Crystal & Symmetry & Case & experimental value & Functional & Remark & Result \\
\hline
TlGaSeTe & R3m & - & - & LDA & doubtful: it includes the strain energy of another functional's geometry & E_form -0.19 eV atom⁻¹ \\
titanium trisulphide & P21/m & nanosheet, 2 layers & - & PBEsol & - & electron affinity χ 5.21 eV \\
BiTaTe4(100) surface & Pmn21 & 5.8 Å film & - & PBEsol & - & calculated E_gap 0.32 eV \\
CdMnTe2 & R3m & - & - & vdW-DF2 & not the ground state & maximum local spin moment 4.660 μ_B \\
K2ClI(11-20) surface & R-3m & 6.8 Å film & - & PET-MAD-S 1.6 (machine-learned potential) & - & γ_surf 0.24 J/m^2 \\
beta-gallium sesquioxide & - & - & - & PBE & - & average bond length from Ga to its 4 closest atoms 1.930 angstrom \\
Nb2MoSi6 & C222 & - & - & PBEsol & - & electronic density of states near the Fermi level (within about 0.4 eV) 0.324 states/eV per atom \\
TiNi2AuZn2(110) surface & P4mm & 6.3 Å film & - & revPBE & - & γ_surf 1.58 J/m^2 \\
HfSeTe & P3m1 & nanosheet, 1 layer & - & vdW-DF2 & - & workfunction 4.91 eV \\
Al5P4As & Imm2 & (100) surface, 7.8 Å film & - & PBE+D3(BJ) & - & ionization potential (IP) 5.66 eV \\
FeSi-type PtAl & - & - & band gap = 0 eV (cubic chiral B20 (FeSi type), metallic, no gap) & LDA & - & calculated E_gap 0.00 eV \\
MoSSe & P63mc & nanosheet, 1 layer & - & optB88-vdW & doubtful & electron affinity χ 3.85 eV \\
Pb3CdTe4(100) surface & C2/m & 7.3 Å film & - & PET-OMat-S (machine-learned potential) & - & γ_surf 0.34 J/m^2 \\
WGeSi(100) surface & I4mm & 9.8 Å film & - & PBE & - & electronic density of states near the Fermi level (within about 0.2 eV) 0.570 states/eV per atom \\
Cu4SnP10 & R3m & - & - & PBE+D3 & - & calculated widest gap in the density of states around EF 0.365 eV; calculated HOMO-LUMO gap 0.365 eV \\
Zn2SeTe(11-20) surface & P3m1 & 8.2 Å film & - & LDA & - & electron affinity χ 3.75 eV \\
YFeNiSi2 & I-4m2 & - & - & PBEsol & - & lowest optical phonon frequency at Γ (imaginary shown as negative) 174.0 cm⁻¹ \\
HfZr & C2/m & - & - & PW91 & - & electronic density of states near the Fermi level (within about 0.4 eV) 1.026 states/eV per atom \\
MoGeSi & I4mm & neutral Mo vacancy, 27-atom cell, from the pure elements & - & LDA & doubtful: it includes the strain energy of another functional's geometry & E_form 3.21 eV \\
In2GaS4 & P3m1 & - & - & LDA & - & E_form -0.64 eV atom⁻¹ \\
half-Heusler TiPdSn & F-43m & - & - & r2SCANh & - & calculated E_gap 0.97 eV \\
Cd2V2O7 & C2/m & (110) surface, 5.5 Å film & - & PBE & - & γ_surf 0.37 J/m^2 \\
Y2Sc3N5(100) surface & C2/m & 4.7 Å film & - & PBEsol & - & ⟨dNN⟩ 2.080 angstrom; film thickness (nucleus to nucleus) 3.357 angstrom; closest atom–atom distance 1.991 angstrom \\
In2TeSe & R3m & nanosheet, 3 layers & - & PBE+D3(BJ) & - & me* 0.13 mₑ \\
MgPbO2(100) surface & P4/nmm & 6.0 Å film & - & LAK & - & calculated E_gap 1.89 eV \\
CSi5 & P3m1 & neutral Si vacancy (site 1 of 5), 24-atom cell, Si-rich & - & PET-OMAD-S (machine-learned potential) & - & E_form 2.10 eV \\
BaSeS3 & P21/m & (001) surface, 13.6 Å film & - & RPBE & - & electron affinity χ 3.63 eV \\
IrGe & Pnma & - & volume = 15.37 Å³/atom (diffraction) & MACE-MPA-0 (machine-learned potential) & - & V/N 15.9 Å^3/atom \\
CaCdSi2O6 & C2/c & neutral antisite cadmium on the calcium sublattice, 40-atom cell & - & B3LYP & - & calculated widest gap in the density of states around EF 5.283 eV; calculated HOMO-LUMO gap 5.283 eV \\
CuGaSSe(010) surface & Cc & 11.7 Å film & - & PBE & - & ⟨dNN⟩ 2.310 angstrom; film thickness (nucleus to nucleus) 10.35 angstrom; closest atom–atom distance 2.201 angstrom \\
stannite copper cadmium germanium selenide & I-42m & neutral germanium vacancy, 32-atom cell & - & r2SCAN+D3(BJ) & doubtful & cell spin magnetic moment 0.045 μ_B \\
hafnium zirconate(010) surface & P21/m & 7.2 Å film & - & PBE0@PBE & - & ionization potential (IP) 7.39 eV \\